Simulation summary

According to PBEsol, trigonal Ba2BO3Br [P-3m1, #164] has a hole mass (harmonic mean over directions) of 1.636 m_e, a shear modulus (Hill average) of 21.57 GPa, a Young's modulus (Hill average) of 56.45 GPa, an elastic constant C11 of 103.7 GPa, an elastic constant C12 of 45.59 GPa and an elastic constant C13 of 25.22 GPa.
According to PET-OMat-S (machine-learned potential), orthorhombic Mg3SSeTe [Imm2, #44] has a lowest optical phonon at the zone centre (negative if imaginary) of 55.37 cm⁻¹.
According to PBEsol, tetragonal ordered BeS0.5Se0.5 [I-42d, #122] has a lowest optical phonon at the zone centre (negative if imaginary) of 155.8 cm⁻¹, a mean lattice thermal conductivity at 300 K of 56.88 W/(m K), a lattice thermal conductivity across the c axis at 300 K of 55.88 W/(m K), a lattice thermal conductivity along the c axis at 300 K of 58.90 W/(m K), a mean lattice thermal conductivity at 300 K with a single isotope of each element of 73.00 W/(m K) and a mean electronic relative permittivity of 5.799.
According to PET-OMAD-S (machine-learned potential), tetragonal Pt2Na3KH4 [P-4m2, #115] (remark: without LO-TO splitting) has a top optical phonon of 2003 cm-1.
According to ωB97X, tetragonal Rb2O (rubidium oxide) [P42/mnm, #136] has a computed smallest direct gap of 5.703 eV.
According to r2SCAN, orthorhombic CdSr2O3 [Immm, #71] has a mean electron mass of 0.34 m_e.
According to WC, hexagonal PdYP [P63/mmc, #194] (remark: doubtful) has a density of states within about 0.2 eV of the Fermi level of 0.363 states/eV per atom.
At the PBEsol level, hexagonal NbHf3C2N2 [P-6m2, #187] (lattice parameters set to Hf3ZrC2N2 values) shows a resistivity from phonons at 300 K (in the basal plane) of 33.41 μΩ cm, a resistivity from phonons at 300 K (along c) of 27.74 μΩ cm, an electron-phonon coupling constant λ of 0.376 and an electrons' mean free path at 300 K of 7.093 nm.
At the r²SCAN+D3(BJ) level, monoclinic Ti4AsPS4 [P2/m, #10] shows a computed band gap of 0.00 eV.
At the r²SCAN+D3(BJ) level, triclinic AlPOSe3 [P1, #1] shows an energy of formation of -0.96 eV/atom.
According to AFQMC, AlN [Fm-3m] has a bulk modulus of 276 GPa. As measured, AlN (Fm-3m) has a bulk modulus of 295 GPa (powder, diamond anvil cell equation of state).
At the OFR2 level, tetragonal Zn2NbTi [P4/mmm, #123] (+2% [100] uniaxial strain, lateral dimensions fixed) shows a density of states within about 0.2 eV of the Fermi level of 0.661 states/eV per atom, a mean Fermi velocity of 3.910 10⁵ m/s, an energy relative to the unstrained cell of 3.987 meV/atom and a uniaxial stress, positive in tension of 4.106 GPa.
According to SevenNet-l3i5+D3(BJ) (machine-learned potential), rhombohedral ordered Cd0.8Zn0.2S [R3m, #160] has a bulk modulus of 62 GPa.
At the SevenNet-0 (machine-learned potential) level, orthorhombic CuPtLaCa [Amm2, #38] shows an energy of formation of -0.68 eV/atom.
At the LDA level, orthorhombic FeMnB2 [Amm2, #38] (biaxial ε∥ = +1.5%, (001) plane) shows a net moment of 0.81 μB/atom. Experimentally, unstrained FeMnB2 (alloy, Pnma) has a saturation moment per atom of 0.6816 μB (magnetometry).
At the r2SCAN level, tetragonal In2Ni2Sr [I4/mmm, #139] shows a density of states within about 0.2 eV of the Fermi level of 0.670 states/eV per atom, a Drude plasma energy (mean over directions) of 5.206 eV, a Drude plasma energy (in the basal plane) of 5.376 eV, a Drude plasma energy (along c) of 4.848 eV, a resistivity times mean free path, ρλ (mean over directions) of 11.26 10⁻¹⁶ Ω m² and a resistivity times mean free path, ρλ (in the basal plane) of 10.45 10⁻¹⁶ Ω m².
According to PBEsol, LaPtNiZn [R3m] has an energy of formation of -0.62 eV/atom.
According to HISS, trigonal Y3Sb2S [P-3m1, #164] has a density of states within about 0.2 eV of the Fermi level of 0.250 states/eV per atom.
According to HSE06, Cr7Ge [Pm-3] has an energy of formation of 0.97 eV/atom.
According to rSCAN, Nb2Tl [I4/mmm] has a density of states within about 0.2 eV of the Fermi level of 0.701 states/eV per atom and a mean Fermi velocity of 3.901 10⁵ m/s.
At the PBEsol level, rhombohedral Nb5Zr2 [R-3m, #166] shows a bulk modulus of 145 GPa.
According to r2SCAN, orthorhombic GaMg2SbN4 [Pmn21, #31] has a mean electronic relative permittivity of 5.144 and a long-wavelength refractive index (mean over directions) of 2.268.
According to HSE06, cubic potassium tantalate ([001]–[110] shear strain: +1.2%) (remark: without LO-TO splitting) has a top optical phonon of 535 cm-1. Measurements on unstrained KTaO3 (Pm-3m) find a highest zone-centre phonon of 546 cm⁻¹ (single crystal, 300 K, hyper-Raman scattering).
At the r2SCAN level, K2AuBr2Cl2 [Cmmm] (-0.5% biaxial strain in the (001) plane) (remark: without LO-TO splitting) shows a top optical phonon of 264 cm-1.
At the MACE-MPA-0 (machine-learned potential) level, monoclinic YLaRbKTe4 [P2/m, #10] shows a volume of 39.2 Å³/atom.
At the r2SCAN level, monoclinic Al2In4NAs5 [Pm, #6] (lattice parameters set to In4Al2NP5 values) (remark: without LO-TO splitting) shows a top optical phonon of 540 cm-1.
At the PET-OMat-S (machine-learned potential) level, cubic SnIrRuMg [F-43m, #216] shows a bulk modulus of 171 GPa.
At the PBEsol level, orthorhombic Ir2BaB2 [Fddd, #70] shows an energy of formation of -0.51 eV/atom.
At the SG4 level, KNa2Au3SbAs [R3m] shows a shear modulus (Hill average) of 15.83 GPa, a Young's modulus (Hill average) of 40.75 GPa, a highest zone-centre vibration of the computed cell of 225.5 cm⁻¹, an energy of mixing from KNa2Au3As2 and KNa2Au3Sb2 in the R-3m structure of 3.878 meV/atom, a Poisson's ratio (Hill average) of 0.287 and a longitudinal speed of sound in a polycrystal of 2.676 km/s.
According to MACE-MPA-0 (machine-learned potential), orthorhombic Li2ZrO3 (lithium zirconate) [Cmmm, #65] has an energy of formation of -2.83 eV/atom. In the lab, Li2ZrO3 (C2/c) shows a formation enthalpy of -1760.2 kJ/mol, or -3.0405 eV/atom (298.15 K).
According to PBEsol, tetragonal Ga3InP2Sb2 [P-4m2, #115] (biaxial ε∥ = -1%, (001) plane) has an energy relative to the unstrained cell of 1.546 meV/atom and a mean in-plane stress, positive in tension of -0.989 GPa.
At the MS-B86bl level, rhombohedral VBaO2 [R-3m, #166] (remark: not the ground state) shows a density of states within about 0.2 eV of the Fermi level of 0.930 states/eV per atom, a mean Fermi velocity of 0.729 10⁵ m/s, a spin polarisation near the Fermi level of 87.91 % and a largest spin moment on one atom of 2.422 μB.